DFT results

r²SCANh run on BeZnTe2 [I-42d, #122] finished: static dielectric constant κ = 9.2
r2SCAN run on TaAlO4 [C2/m, #12] finished: static dielectric constant κ = 11.1
r²SCANh run on Ti7Zr5O24 [Pc, #7] finished: static dielectric constant κ = 39.5
r²SCAN+rVV10 run on AgInSiS4 [I-4] finished: static dielectric constant κ = 8.6
r²SCAN+U+rVV10, with HSE06's ε∞ run on Gd2W4O15 [P21/c] finished: static dielectric constant κ = 8.2
r²SCAN+rVV10 run on wurtzite MgTe finished: static dielectric constant κ = 7.2; vs experimental value: static permittivity = 6.1 (β, wurtzite)
r2SCAN run on Cu2CdSiSe4 [Pmn21] finished: static dielectric constant κ = 10.6
r2SCAN run on ZnBaO2 [P3121, #152] finished: static dielectric constant κ = 13.6
r²SCAN0 run on tetragonal HfF4 finished: static dielectric constant κ = 8.5
HSE06 run on CdAlBiTe [R3m] finished: static dielectric constant κ = 13.5
r2SCAN run on Ba3MgTa2O9 [P-3m1] finished: static dielectric constant κ = 27.9; vs experimental value: static permittivity = 25 (polycrystal, microwave permittivity)
r²SCANh run on STAS (TaAl3Sr3Si2O14) finished: static dielectric constant κ = 10.7
r²SCAN+U, with HSE06's ε∞ run on V3NbO8 [Cm, #8] finished: static dielectric constant κ = 15.5
r²SCANh run on NaCl-type BaO finished: static dielectric constant κ = 51.8; vs experimental value: static permittivity = 34 (at 248 and 333 K, 600 MHz)
r2SCAN run on NaSi2N3 [Cmc21, #36] finished: static dielectric constant κ = 8.0
r²SCAN+U, with PBEsol+U's ε∞ run on Ti5Ca3O12 [R-3c, #167] finished: static dielectric constant κ = 12.9
r²SCANh run on MgAg2SiTe4 [I-4, #82] finished: static dielectric constant κ = 9.2
HSEsol run on Ga2Te5 [I4/m, #87] finished: static dielectric constant κ = 23.2
r2SCAN run on stannite InZn2CuS4 [I-42m, #121] finished: static dielectric constant κ = 9.6
r²SCAN0 run on orthorhombic Ba2SiO4 finished: static dielectric constant κ = 15.2
r²SCANh run on K5Li3Ti8O8(AsO4)8 [P1] finished: static dielectric constant κ = 17.0
r²SCANh run on perovskite InLaO3 finished: static dielectric constant κ = 23.6; vs experimental value: static permittivity = 39 (perovskite)
r²SCAN+U, with PBEsol+U's ε∞ run on Ba4Mo3O10 [I4/mmm] finished: static dielectric constant κ = 21.8
r²SCANh run on AlZn2CuSe4 [I-42m, #121] finished: static dielectric constant κ = 8.8
r²SCAN, with HSE06's ε∞ run on V2Ni2PbO8 [I41cd, #110] finished: static dielectric constant κ = 14.5
HSE06 run on β-Sr2SiO4 [P21/c, #14] finished: static dielectric constant κ = 12.7
r²SCANh run on SrTeO4 [Pbcn, #60] finished: static dielectric constant κ = 9.0
r2SCAN run on InAlN2 [Pna21] finished: static dielectric constant κ = 10.2
r2SCAN run on Ga2TeS2 [I41md, #109] finished: static dielectric constant κ = 8.4
r²SCAN+U, with HSE06's ε∞ run on CrYGeO5 [Pbam, #55] finished: static dielectric constant κ = 12.0
r²SCANh run on Li2MgGeO4 [Pmn21] finished: static dielectric constant κ = 5.8
r²SCAN+U, with HSE06's ε∞ run on pyrochlore V2Lu2O7 finished: static dielectric constant κ = 150.9